r2SCAN, for the best-conducting or the mean polarisation predicts that La2BiO2 (space group I4/mmm) has an energy of the lowest plasmon for the best-conducting or the mean polarisation of 2.01 eV.
r2SCAN+rVV10 gives TaAsSe (space group Immm) a formation energy of -0.64 eV per atom.
linear response in r2SCAN predicts that Sc4ZrP5 (space group P63/mmc) (spin-orbit: if heavy) has an electron-phonon coupling λ in r2SCAN, with any correction for spin-orbit coupling of 0.77.
crystal optics for second-harmonic generation (r2SCAN+rVV10's bands, shifted to HSE06's gap) predicts that YAl3(BO3)3(OH)3 (space group R3) (wavelength: 1064) has a walk-off of the best phase-matched direction at 1064 nm of 2.0 degrees, a birefringence at 1064 nm of 0.061 and a shortest phase-matched harmonic of 242 nm.
r2SCAN+U, for one domain at 0 K gives Bi2FeGaO6 (space group Pc) a size of the longitudinal piezoelectric coefficient d along c of 57.7 pC/N.
DFT (r2SCAN) predicts that MgGeTeO6 (space group P312) has a bulk modulus of 138 GPa.
r2SCAN+U gives LiWOF4 (space group P4/n) a theoretical band gap of 2.13 eV.
DFT (r2SCAN) gives BeB2O4 (space group I-42d) a density of 3.42 g/cm³, an energy above competing phases of 124 meV/atom and a cohesive energy of 6.52 eV/atom.
r2SCAN+rVV10 predicts that Al4Sb3As (space group P-43m) has a magnetic moment of 0.00 μB per atom.
DFT (r2SCAN) predicts that Cr2Mn3As3 (space group I4/mmm) has a shear modulus of 34 GPa and a Young's modulus of 88 GPa.
r2SCAN+D4 gives Li4Ag2Te3 (space group P-3m1) a density of 4.98 g/cm³.
DFT (r2SCAN) predicts that SiO2 (space group P42/nmc) has a formation energy of -2.89 eV per atom. As measured, SiO2 (α-quartz, P3121) has a formation enthalpy of -911 kJ/mol (298 K).
MPB, on r2SCAN with the gap of HSE06 gives YI3 (space group R-3c) a least pitch of two waveguides at 450 nm of 605 nm.
r2SCAN+U predicts that InMoO2 (space group R-3m) has a formation energy of -1.56 eV per atom.
DFT (r2SCAN) predicts that Cs2GaAlSe4 (space group C2) has a bulk modulus of 14 GPa.
Boltzmann equation in r2SCAN gives HgAl2GeSb4 (space group I-42m) (temperature: 300) a mean lattice thermal conductivity at 300 K by the Boltzmann equation in r2SCAN of 4.77 W/(m K), a lattice thermal conductivity in its worst direction at 300 K by the Boltzmann equation in r2SCAN of 4.17 W/(m K), a ratio of the best direction's lattice thermal conductivity to the worst's at 300 K by the Boltzmann equation in r2SCAN of 1.22, a mean width of the phonons, as a share of their frequency, at 300 K by the Boltzmann equation in r2SCAN of 0.79 % and a share of the lattice thermal conductivity that is tunnelling between modes at 300 K by the Boltzmann equation in r2SCAN of 1.26 %.
r2SCAN, for the best-conducting or the mean polarisation predicts that Zr5N6 (space group C2/m) has an energy of the lowest plasmon for the best-conducting or the mean polarisation of 1.95 eV.
HSE06+D3 gives InS (space group R-3m) a theoretical least direct gap of 1.62 eV and a density of 4.78 g/cm³. Experimentally, InS (orthorhombic, Pnnm) has a smallest direct gap of 2.58 eV (single crystal, 10 K, optical absorption) and a density of 5.2 g/cm³ (298 K).
DFT (r2SCAN) predicts that Ag5CdSi (space group P4/mmm) has a shear modulus of 27 GPa and a Young's modulus of 74 GPa.
DD-r2SCANH with spin-orbit coupling gives Mg2SeS (space group R-3m) an excess of the least direct gap over the band gap by DD-r2SCANH of 0.91 eV.
Boltzmann equation in r2SCAN, with Si's mass set to 72.6 predicts that chalcopyrite ZnSiN2 (temperature: 300, mass of: Si, mass: 72.6) has a mean lattice thermal conductivity at 300 K by the Boltzmann equation in r2SCAN, with one element's mass changed of 63.55 W/(m K), a lattice thermal conductivity in its best direction at 300 K by the Boltzmann equation in r2SCAN, with one element's mass changed of 70.01 W/(m K), a lattice thermal conductivity in its worst direction at 300 K by the Boltzmann equation in r2SCAN, with one element's mass changed of 60.33 W/(m K), a ratio of the best direction's lattice thermal conductivity to the worst's at 300 K by the Boltzmann equation in r2SCAN, with one element's mass changed of 1.16, a mean lattice thermal conductivity with one isotope of each element at 300 K by the Boltzmann equation in r2SCAN, with one element's mass changed of 67.84 W/(m K) and a mean width of the phonons, as a share of their frequency, at 300 K by the Boltzmann equation in r2SCAN, with one element's mass changed of 0.71 %.
DFT (r2SCAN) gives Ti2TaRe3 (space group P-3m1) a volume of 15.4 Å³ per atom.
r2SCAN+rVV10 predicts that CsInO (space group P3121) has a density of 4.80 g/cm³ and a cohesive energy of 3.31 eV/atom.
DFT (r2SCAN) gives NaCoGeO4 (space group P21/m) a theoretical band gap of 2.15 eV.
the Boltzmann equation for a metal (r2SCAN, scaled by Ziman's formula, with PBEsol's spin-orbit correction) gives PtCu6Au (space group Fm-3m) (spin-orbit: if heavy) a phonon-limited resistivity at 77 K by Ziman's formula in r2SCAN, with any correction for spin-orbit coupling of 0.52 μΩ cm.
isotropic Eliashberg theory in r2SCAN gives ZrTi2Nb4In (space group P4/mmm) a superconducting temperature by isotropic Eliashberg theory in r2SCAN of 8.9 K.
perturbation theory (r2SCAN) gives TiRuTe (space group F-43m) (temperature: 300, bands: hse06, carriers: holes, doping: 19) an electronic permittivity, as AMSET was given it of 17.2.
r2SCAN+rVV10 predicts that ZnIn3As3Te (space group R3m) has a theoretical least direct gap of 0.44 eV.
DFT (r2SCAN) gives Y4Al4O11 (space group P1) a bulk modulus of 186 GPa.
r2SCAN+U gives Cu2MgHfO4 (space group C2/m) a bulk modulus of 132 GPa.
DFT (r2SCAN) gives KNaTaWO6 (space group P4bm) a formation energy of -2.59 eV per atom.
DFT (r2SCAN) gives ScZr4B4C3 (space group P-3m1) a volume of 11.7 Å³ per atom.